Computed values

Compound	Symmetry	System	experiment	Method	Remark	Result
Mg2STe	P3m1	at 2 GPa	-	DFT (PBEsol)	doubtful: two programs disagree under PBEsol	lattice thermal conductivity along the c axis at 300 K 5.352 W/(m K)
Cs$_{3}$KLi$_{2}$P$_{2}$	Pm	-	-	DFT (r2SCAN)	-	lowest optical phonon at the zone centre (negative if imaginary) 37.95 cm⁻¹; mean electronic relative permittivity 5.472; long-wavelength refractive index (mean over directions) 2.339
KMnSe$_{2}$	I-4m2	-	-	HISS	doubtful: it relaxed to a cell whose proportions differ from the given one's by over 8%	calculated band gap 0.00 eV
Cs2MgCdBr6	Fm-3m	-	-	DFT (r2SCAN)	doubtful	hole mass (harmonic mean over directions) 1.112 m_e
ScCuTe2	R3m	-	-	r²SCAN0	doubtful: the step to a band edge, which was taken from another method's bands, may not hold here	calculated band gap 1.48 eV
K3Sb	P63/mmc	-	-	DFT (r2SCAN)	-	lowest optical phonon at the zone centre (negative if imaginary) 39.36 cm⁻¹
ScZnPO	R-3m	-	-	SCAN+rVV10	doubtful: it includes the strain energy of another functional's geometry	formation energy -1.95 eV per atom
Sr$_{2}$Cr$_{3}$As$_{2}$O$_{2}$	I-4m2	biaxial ε$_{∥}$ = -2%, (001) plane	-	PBEsol+DMFT	-	calculated band gap 0.00 eV
YHfPt$_{4}$Al$_{2}$	P-6m2	-	-	PET-OMat-S (machine-learned potential)	-	lowest optical phonon at the zone centre (negative if imaginary) 61.30 cm⁻¹
HgCu$_{3}$S$_{3}$Te	R3m	-	-	hybrid DFT (HSE06)	-	density of states within about 0.2 eV of the Fermi level 0.613 states/eV per atom
WMoRhCu	Pmmm	-	-	DFT (PBEsol)	-	lowest optical phonon at the zone centre (negative if imaginary) 136.5 cm⁻¹; electron-phonon coupling constant λ 1.280; electrons' mean free path at 300 K 2.986 nm
NiRu	P4/mmm	-	-	LDA (VWN)	-	calculated band gap 0.00 eV
RuGa$_{2}$Al$_{6}$	P-62m	-	-	r²SCAN+SOC	-	density of states within about 0.2 eV of the Fermi level 0.248 states/eV per atom
MgScZn$_{2}$	Fm-3m	-	-	SevenNet-l3i5 (machine-learned potential)	-	volume 17.9 Å³ per atom
A15 W	-	biaxial ε$_{∥}$ = -1.5%, (001) plane	-	DFT (r2SCAN)	-	density of states within about 0.2 eV of the Fermi level 0.285 states/eV per atom; energy relative to the unstrained cell 17.02 meV/atom; mean in-plane stress, positive in tension -11.57 GPa
BiPO$_{4}$	Cmcm	-	BiPO4 (P21/m): volume = 13.44 Å³/atom (diffraction)	PET-OMAD-S (machine-learned potential)	-	volume 13.3 Å³ per atom